Simulation summary

PET-OMAD-S+D3(BJ) (machine-learned potential) predicts that cinnabar (mercuric sulfide) in No. 154 has a cell volume per atom of 22 Å³/atom. In experiments on it, the volume is 23.55 Å³/atom (diffraction). r²SCAN gives LaTa2Si2 in No. 139 a theoretical band gap of 0.0 eV. PET-OMat-S (machine-learned potential) gives YAg2Sb in No. 194 a cell volume per atom of 23 Å³/atom. PET-MAD-S 1.6 (machine-learned potential) gives Li4IrAuIn2 in P-6m2 an elastic tensor component C44 of 8.24 GPa, a Hill-averaged Poisson ratio of 0.389, a longitudinal sound velocity vl (polycrystalline) of 3.160 km/s, a transverse wave speed cT in a polycrystalline solid of 1.347 km/s and a Debye temperature ΘD from the average sound velocity of 173.1 K. optB86b-vdW predicts that ZrS3 (zirconium trisulfide) in No. 63 (under 4.5 GPa pressure) has a cell volume per atom of 19 Å³/atom. HSE predicts that TlC4O2F2 in No. 2 (+0.75% axial strain in the [010] direction) (remark: doubtful: it relaxed to a cell whose proportions differ from the given one's by over 8%) has a theoretical band gap of 4.5 eV. r²SCAN gives wurtzite indium(III) nitride (sheared by +1.12% between the [1-100] and [11-20] axes) a mean nearest-neighbour distance of 2.160 Å, a shortest In–neighbor distance in the first coordination shell of 2.160 Å and a maximum distance from In to its first-shell neighbors of 2.171 Å. r²SCAN predicts that CdZnO2 in No. 156 (+1% axial strain in the [1-100] direction) has a cell volume per atom of 14 Å³/atom. mBJ predicts that Na3Mn2BiO6 in No. 5 (+0.75% (001) biaxial strain) has a maximum spin magnetic moment on a single atom of 3.571 Bohr magnetons. GGA-PBEsol predicts that Bi6TeO12 in R-3 has a Debye temperature ΘD from the average sound velocity of 245.0 K. GGA-PBEsol gives PbTiH4 in No. 166 a lowest optical phonon frequency at Γ (imaginary shown as negative) of -359.1 cm^-1. HSE predicts that BaCuCrAs2 in I-4m2 (spins up-up-down) has a net magnetic moment μ of 0.2 Bohr magnetons per atom. MACE-MPA-0 (machine-learned potential) gives SrZnSSe in No. 160 a lowest optical phonon frequency at Γ (imaginary shown as negative) of -35.66 cm^-1. r²SCAN predicts that Pb4SSe2Te in No. 121 (in the Hg4SSe2Te lattice) has a density of states within about 0.2 eV of the Fermi energy of 0.179 states/eV per atom. SevenNet-0 (machine-learned potential) gives InAlSbAs in No. 156 a G_VRH of 17.14 GPa, a VRH-averaged elastic modulus E of 45.96 GPa, an elastic tensor component C11 of 68.05 GPa, an elastic tensor component C12 of 36.91 GPa, an elastic tensor component C13 of 35.04 GPa and an elastic tensor component C33 of 85.64 GPa. r²SCAN gives MgIr2N6 in No. 65 (in the MgIr2O6 lattice) a density of states within about 0.4 eV of the Fermi energy of 0.532 states/eV per atom. SevenNet-0 (machine-learned potential) predicts that NaBrF in No. 139 (remark: without LO-TO splitting) has a highest Γ-point phonon frequency of 324 cm^-1. GGA-PBEsol gives BaV3O8 in No. 12 a net magnetic moment μ of 0.1 Bohr magnetons per atom. GGA-PBEsol gives Hf8NiPd in No. 123 (+2% axial strain in the [110] direction) a cell volume per atom of 20 Å³/atom. evGW0@r²SCAN gives KPF6 (potassium hexafluorophosphate) in No. 148 a theoretical minimum direct band gap of 13.13 eV. HSE predicts that CaNb2In4 in I4/mmm (remark: without LO-TO splitting) has a highest Γ-point phonon frequency of 216 cm^-1. PET-OMat-S (machine-learned potential) predicts that tetragonal triuranium silicide (+2.4% (100) biaxial strain) has an energy difference ΔE with respect to the unstrained lattice of 18.28 meV atom⁻¹ and an average in-plane stress (σxx + σyy)/2 (tensile > 0) of 6.098 GPa. r²SCAN gives CaAg2GeO4 in I222 a density of states within about 0.2 eV of the Fermi energy of 0.038 states/eV per atom. SevenNet-0 (machine-learned potential) predicts that CaCoAuSi2 in No. 119 has a cell volume per atom of 17 Å³/atom. r²SCAN gives K2InBiI6 in R3 a heat of formation of -1.1 eV per atom. r²SCAN gives KNaBeGeI6 in No. 146 an orientationally averaged effective hole mass (harmonic average) of 2.197 m_0. r²SCAN+rVV10 predicts that rhombohedral graphite (C) in R-3m (+0.5% uniaxial strain along [11-20]) has a reflectance (589 nm) of 27.34 %, a refractive index at a wavelength of 589 nm of 2.526, an extinction coefficient at 589 nm of 1.214, a refractive index at a wavelength of 193 nm of 0.842 and an extinction coefficient at 193 nm of 0.617. In experiments on unstrained C (diamond, Fd-3m), the refractive index is 2.419 (at 589 nm, yellow light). HSE predicts that Sc2PAlO6 in R3 (on the lattice of Sc2VAlO6) has a theoretical band gap of 4.0 eV. TASK gives In5GaAl2N4As4 in No. 6 a density of states within about 0.4 eV of the Fermi energy of 0.059 states/eV per atom. mBJ gives CsAgC2 in No. 131 an effective mass of electrons of 0.53 m_0. GGA-PBEsol predicts that MnCo2InN in No. 123 (remark: doubtful) has a heat of formation of -0.2 eV per atom. GGA-PBEsol gives KAg3ZnC6N6 in No. 149 (remark: doubtful: it relaxed to a cell whose proportions differ from the given one's by over 8%) an orientationally averaged effective hole mass (harmonic average) of 0.749 m_0.